Calculated properties

AgAu [Pmma, no. 51] by r2SCAN-L → reflectance at 589 nm 85.95 %, refractive index at 589 nm 0.489, extinction coefficient at 589 nm 3.421, refractive index at 193 nm 1.203, extinction coefficient at 193 nm 1.184
Ti3Rh6Fe2Co [C2/m, no. 12] by DFT (r2SCAN) (remark: doubtful) → formation energy -0.57 eV per atom
MnHg3Se4 [P-43m], -0.5% biaxial strain in the (111) plane by DFT (PBEsol) → lattice constant a 6.033 Å, density 7.355 g/cm³, mean distance to the nearest neighbour 2.551 Å, shortest distance from Mn to its first shell of neighbours 2.487 Å, longest distance from Mn to its first shell of neighbours 2.490 Å, strain normal to the (111) plane 0.497 %
HgRhF6 [R-3] by DFT (PBEsol) → volume 14.0 Å³ per atom
MnCo3Al2 [P4/mmm, no. 123] by PBEsol+SOC → density of states within about 0.2 eV of the Fermi level 0.565 states/eV per atom, largest spin moment on one atom 2.599 μB, largest orbital moment on one atom, in size 0.026 μB
Ni3Bi2Te2 [C2/m, no. 12] by PET-OMat-S (machine-learned potential) → bulk modulus 74 GPa
ScAuSn [P-6m2, no. 187] by OFR2 → volume 20.3 Å³ per atom [experiment: ScAuSn (F-43m): volume = 22.04 Å³/atom (diffraction)]
Cu2Ga2STe3 [Pc, no. 7], P1 order with 42% unlike pairs by hybrid DFT (HSE06) → volume 25.2 Å³ per atom
Ga3Ge2 [R-3m, no. 166] by DFT (PBEsol) → formation energy 0.11 eV per atom
Sn2AlTaO6 [R-3] by r2SCAN+rVV10 → volume 15.2 Å³ per atom
MgHfPtZn [P4_2/mmc, no. 131], +1.2% biaxial strain in the (001) plane by DFT (PBEsol) → density of states within about 0.2 eV of the Fermi level 0.458 states/eV per atom, energy relative to the unstrained cell 1.871 meV/atom, mean in-plane stress, positive in tension 1.187 GPa
Ac2HfN2Se2 [I4/mmm, no. 139] by mBEEF → volume 21.2 Å³ per atom
TiSn3S4Te4 [C2], -0.75% biaxial strain in the (100) plane by PET-MAD-S 1.6 (machine-learned potential) → energy relative to the unstrained cell 0.431 meV/atom, mean in-plane stress, positive in tension -0.327 GPa
Zr2MnZn [P4/mmm, no. 123] by mBEEF → volume 17.0 Å³ per atom
Mo2Si3 [P-4c2, no. 116] by SCAN+rVV10 (remark: doubtful: it includes the strain energy of another functional's geometry) → formation energy -0.04 eV per atom
Ca3AsBrCl2 [P4/mmm, no. 123], on the lattice of Ca3PBrCl2 by hybrid DFT (HSE06) → elastic constant C33 108.5 GPa, elastic constant C44 20.71 GPa, Poisson's ratio (Hill average) 0.240, longitudinal speed of sound in a polycrystal 5.212 km/s, transverse speed of sound in a polycrystal 3.049 km/s, elastic Debye temperature 334.0 K
Ir2AuCu21 [P2/m] by PET-OMat-S (machine-learned potential) (remark: without LO-TO splitting) → highest zone-center phonon frequency 233 cm⁻¹
triclinic bismuth niobate, -1% biaxial strain in the (010) plane by DFT (r2SCAN) → volume 13.5 Å³ per atom [experiment: unstrained BiNbO4 (P-1): volume = 13.55 Å³/atom (diffraction)]
Rb2TeCl4Br2 [I4/mmm] by hybrid DFT (HSE06) → theoretical band gap 2.98 eV
NiS2 (nickel disulfide) [P6_3mc, no. 186], -2.4% uniaxial strain along [11-20] by rVV10 → volume 16.7 Å³ per atom [experiment: unstrained NiS2 (Pa-3): volume = 15.24 Å³/atom (135 K, diffraction)]
CeIrAl4Sn2 [P4/mmm, no. 123] by DFT (r2SCAN) → theoretical band gap 0.00 eV
Mn4GeC2As [P-6m2, no. 187] by PBEsol+DMFT → largest lasting moment of a d shell in the paramagnet 1.233 μB, largest instantaneous moment of a d shell 2.227 μB, mass enhancement of the quasiparticles 2.793
Nb11W [Immm, no. 71], +0.75% uniaxial strain along [010] by DFT (r2SCAN) → density of states within about 0.4 eV of the Fermi level 1.277 states/eV per atom, energy relative to the unstrained cell 0.161 meV/atom, uniaxial stress, positive in tension 0.380 GPa
BaAlBO3F2 [P6_3/m, no. 176], at 8 GPa by PET-OMAD-S (machine-learned potential) → volume 11.0 Å³ per atom [experiment: BaAlBO3F2 (P63/m) at ambient pressure: volume = 12.12 Å³/atom (diffraction)]